First-principles data

formula	space group	system	theory	calculated band gap [eV]	measured
tetragonal AlFeCo₂	P4/mmm	-	LDA	0.0	-
tungsten disulphide	-	atomically thin sheet, double layer, interlayer rotation 180°, S–S eclipsed across the interface	GLLB-SC	2.4	-
monoclinic MoReS₂Se₂	Cm	-	rev-vdW-DF2	0.0	-
MgZnCd2Se4	Pm	1 + 1 superlattice	GLLB-SC	2.1	-
orthorhombic NbMoSSe₃	Pmm2	-	LDA	0.0	-
trigonal ordered SnS₀.₅Se₁.₅	P3m1	-	GW (G₀W₀@PBE)	1.0	-
monoclinic PdBrCl	P2/c	2/2 superlattice	HSE06@PBE	1.8	-
niobium disulphide	-	atomically thin sheet, two monolayers stacked with a 180° twist, sulfur over hollow sites	LDA+SOC	0.0	-
trigonal ordered CdSe₀.₅Te₀.₅	P3m1	-	HSEsol	1.0	-
orthorhombic HfZrGeSiS₂	Pmm2	1/1 superlattice	HSE06	0.0	-
trigonal In₃NPAs	P3m1	-	HSE06	0.0	-
cubic perovskite CsCdBr3	Pm-3m	-	PBEsol	0.7	CsCdBr3 (P63/mmc): optical gap 4.1 eV (experimental value quoted from earlier work)